Calculated properties

Rb₂PdCl₂FBr in #38 by HSE06 → atomic volume 31.2 Å³ per atom
Sr₂MgSb₂ in #36, -2.4% [001] uniaxial strain by r2SCAN+SOC → elastic strain energy 1.672 meV per atom, stress along the uniaxial loading direction (positive for tension) -0.631 GPa
Ta₂WO₈ in #8 by HSE06 → theoretical min. direct gap 3.515 eV
K₂MgHfTe₄ in #121 by GGA-PBEsol → atomic volume 33.2 Å³ per atom
In₇P₆Sb in #160 by PET-OMAD-S (machine-learned potential) → atomic volume 26.6 Å³ per atom
Ag2HgSiSe4 in I-42m by SG4 → lowest optical phonon frequency at Γ (imaginary shown as negative) 12.42 cm-1
Ag₂HgSe₄ in #88 by GGA-PBEsol (remark: without LO-TO splitting) → highest-frequency Γ mode without LO–TO splitting 202 cm-1
In₂B₂N₃As in #25 by BEEF-vdW → density of states within about 0.2 eV of the Fermi energy 0.266 states/eV per atom
InGa₅P₆ in #115 by GFN1-xTB (tight binding) → atomic volume 22.9 Å³ per atom
Mg2CdZnSe4 in P-4m2 by TM → enthalpy of formation -0.89 eV/atom
As₂OSe₂ in #4 by r2SCAN+D4 → average electron effective mass 0.20 m0
Heusler TiFe₂Sn in #225 by HSE06 → theoretical band gap 1.62 eV
Hf₂V₂CN₂ in #44 by MACE-MPA-0 (machine-learned potential) → enthalpy of formation -1.02 eV/atom
Na2BaSrSb2 in P-4m2 by r²SCAN → lowest optical phonon frequency at Γ (imaginary shown as negative) 52.97 cm-1
AgCu2SbTe4 in I-42m, -0.75% biaxial strain in the (110) plane by r2SCAN+D3(BJ) → atomic volume 28.7 Å³ per atom
ScSi₂ in #63 by GGA-PBEsol (remark: without LO-TO splitting) → highest-frequency Γ mode without LO–TO splitting 434 cm-1
zinc blende HgS, under uniaxial strain of +1% in the [001] direction, other dimensions fixed by r²SCAN (remark: without LO-TO splitting) → highest-frequency Γ mode without LO–TO splitting 156 cm-1 [lab value: HgS (F-43m): highest zone-centre phonon = 177 cm⁻¹ (film, optical spectra)]
Ni₃CuSn₂ in #191 by WC → density of states within about 0.2 eV of the Fermi energy 0.525 states/eV per atom
ZrNbMo₄ in #164 by r²SCAN → atomic volume 16.8 Å³ per atom
Sc₄La₃BiO₁₂ in #1, ε_biax = -1% in the (001) plane by GGA-PBEsol → atomic volume 13.0 Å³ per atom
PbRuTeO6 in P312, at 5 GPa by vdW-DF2 → atomic volume 14.5 Å³ per atom
ScMo₅ in #12, external pressure of 6 GPa by GGA-PBEsol (remark: without LO-TO splitting) → highest-frequency Γ mode without LO–TO splitting 306 cm-1
Ga2Al3N3P2 in R3m, at 2.5 GPa by HSE06 → density of states within about 0.2 eV of the Fermi energy 0.031 states/eV per atom
Al₂S₂Se in #109 by GGA-PBEsol → Debye temperature (elastic) 306.1 K